Nb$_{4}$Ag$_{2}$O$_{11}$ [Cc, #9] by G0W0 from r2SCAN => smallest direct quasiparticle gap from G0W0 on top of r2SCAN 3.77 eV, G₀W₀/r²SCAN gap difference E$_{g}$(direct) − E$_{g}$(fundamental) 0.00 eV [experimental value: Nb4Ag2O11 (R3c): smallest direct gap = 3.3 eV (powder, UV-visible diffuse reflectance)]
AuNaRb [Pnma, #62] by r2SCAN => atomic volume 33.2 Å³ per atom
RhBa [Cmcm, #63] by r2SCAN => net magnetization 0.00 Bohr magnetons per atom
Ir$_{2}$HfSc [Fm-3m, #225] by r2SCAN => crystal density 14.79 g/cm3, E$_{hull}$ (compound itself excluded from the hull) 43 meV atom⁻¹, cohesion energy 7.20 eV per atom, DOS(E$_{F}$) 0.78 per eV per atom
NbNaO$_{2}$ [P6$_{3}$/mmc, #194] by HSE06 => static dielectric constant 10.5
monoclinic NaSbS2 [C2/c] by r2SCAN+rVV10, averaged at 300 K => ⟨m$_{h}$*⟩ 0.35 m_e
Zn$_{3}$Te$_{2}$I$_{2}$ [Pmn2$_{1}$, #31] by r2SCAN+D4 => minimum VB1–VB2 splitting over states near the VBM 0.28 eV, hole effective mass in the lightest direction 0.45 m_e, splitting between the top two valence bands at the VBM 0.39 eV, hole effective mass averaged in the layer plane 0.76 m_e, energy separation between the CBM and the opposite-spin conduction band edge 0.00 eV, energy separation between the VBM and the opposite-spin valence band edge 0.00 eV
NbTl$_{3}$S$_{4}$ [I-43m, #217] by r2SCAN+rVV10 => effective hole mass m$_{h}$* along the direction of largest mass 0.95 m_e, splitting between the top two valence bands at the VBM 0.51 eV, minimum energy separation to the next conduction band for states near the CBM 0.06 eV, minimum VB1–VB2 splitting over states near the VBM 0.27 eV, energy separation between the CBM and the opposite-spin conduction band edge 0.00 eV, energy separation between the VBM and the opposite-spin valence band edge 0.00 eV
Mo$_{2}$WSe$_{4}$S$_{2}$ [P3m1, #156] by r2SCAN+D4 => crystal density 7.01 g/cm3, E$_{hull}$ (compound itself excluded from the hull) 13 meV atom⁻¹
ZrThN$_{2}$S [P3m1, #156] by r2SCAN => average electron effective mass 0.53 m_e
Ta$_{3}$AgCa$_{2}$O$_{10}$ [I-4m2, #119] by r2SCAN => net magnetization 0.00 Bohr magnetons per atom
K2TeS2 [Cmc21] by r2SCAN+rVV10 => lowest zone-centre optical mode frequency 70 cm-1, maximum phonon frequency ω$_{max}$ at Γ (with NAC) 342 cm-1
SrRaAs$_{2}$ [P-62m, #189], temperature: 300 by r2SCAN+rVV10 => four-phonon scattering fraction for heat-carrying modes at 300 K from the Boltzmann transport equation with r2SCAN 6 %, phonon mean-free-path at a normalised accumulated thermal conductivity of 0.5 at 300 K (Peierls–Boltzmann equation, r²SCAN) 30.3 nm
Cd$_{2}$Ba [Imma, #74] by PBEsol with the coupling to phonons => γ 3.89 mJ/(mol K²)
Hg$_{2}$SCN [P-1, #2] by r2SCAN+D4 => atomic volume 21.8 Å³ per atom
Bi$_{2}$Sr$_{4}$Te$_{3}$I$_{2}$ [R-3m, #166] by optB86b-vdW => crystal density 5.43 g/cm3, E$_{hull}$ (compound itself excluded from the hull) 45 meV atom⁻¹
Pb2ThGe2O8 [C2/m] by r2SCAN+rVV10 => atomic volume 14.5 Å³ per atom
fluorite-type RhH$_{2}$ by r2SCAN+rVV10 => atomic volume 6.7 Å³ per atom
Cs3Pb2I2Br5 [I4/mmm] by HSE06 => theoretical energy band gap 2.52 eV
LuTlTe$_{2}$ [R-3m, #166] by HSE06 => theoretical min. direct gap 2.06 eV
CaTe$_{2}$Br [Cmcm, #63] by r2SCAN+rVV10 => charge-current spin polarization P$_{j}$ (majority spin positive) 0.0 %, rms Fermi velocity 17.16 10⁵ m/s, lowest Drude plasma frequency in any crystal direction 0.11 eV, resistivity–mean free path product 19.9 10⁻¹⁶ Ω m², product of bulk resistivity and mean free path along the most favourable axis 13.1 10⁻¹⁶ Ω m², largest principal value of the plasma frequency tensor 8.03 eV
CaBe2Ge2 [P4/nmm] by r2SCAN => crystal density 4.26 g/cm3, E$_{hull}$ (compound itself excluded from the hull) 28 meV atom⁻¹, cohesion energy 3.80 eV per atom, DOS(E$_{F}$) 0.14 per eV per atom [experimental value: density = 4.21 g/cm³ (CaBe2Ge2 type, X-ray diffraction)]
IrFe$_{2}$MnSi$_{2}$ [P-3m1, #164] by PBE => net magnetization 0.00 Bohr magnetons per atom
L12 InLa$_{3}$ [Pm-3m, #221] by isotropic Eliashberg theory in PBEsol => superconducting transition temperature from isotropic Eliashberg theory 10.8 K [experimental value: superconducting temperature = 10.4 K (Cu3Au type)]
(114) Al$_{2}$Pd$_{5}$Pr surface [I4/mmm, #139] by r2SCAN => γ$_{surf}$ 1.44 J/m2
SnAlLaS$_{4}$ [P2$_{1}$, #4] by r2SCAN => atomic volume 26.3 Å³ per atom
Cs2AuCl4 [Cmmm] by r2SCAN+rVV10 => heat of formation -1.57 eV per atom
SrSnGeSe3S [Ama2] by r2SCAN+rVV10 => net magnetization 0.00 Bohr magnetons per atom
MgPtSn [P42/mmc] by r2SCAN => planar-surface α$_{s}$ 29 %, plasmonic quality factor −ε$_{1}$/ε$_{2}$ at 633 nm 1.44, optical reflectance for 633 nm light 73 %, daylight transmittance at a film thickness of 10 nm 47 %, polarization contrast in reflectance at 633 nm 5 points, avg. imaginary dielectric constant from band-to-band transitions (800–2500 nm) 40.5
Al$_{2}$Na$_{2}$Sb$_{2}$O$_{7}$ [P-3m1, #164] by r2SCAN => average electron effective mass 0.67 m_e
wolframite-type TaScO$_{4}$ by r2SCAN => crystal density 6.89 g/cm3, E$_{hull}$ (compound itself excluded from the hull) -71 meV atom⁻¹, cohesion energy 7.37 eV per atom
GaFe$_{3}$Sc$_{2}$ [P6$_{3}$/mmc, #194] by r2SCAN+rVV10 => crystal density 6.04 g/cm3, E$_{hull}$ (compound itself excluded from the hull) 11 meV atom⁻¹, cohesion energy 4.67 eV per atom, DOS(E$_{F}$) 0.51 per eV per atom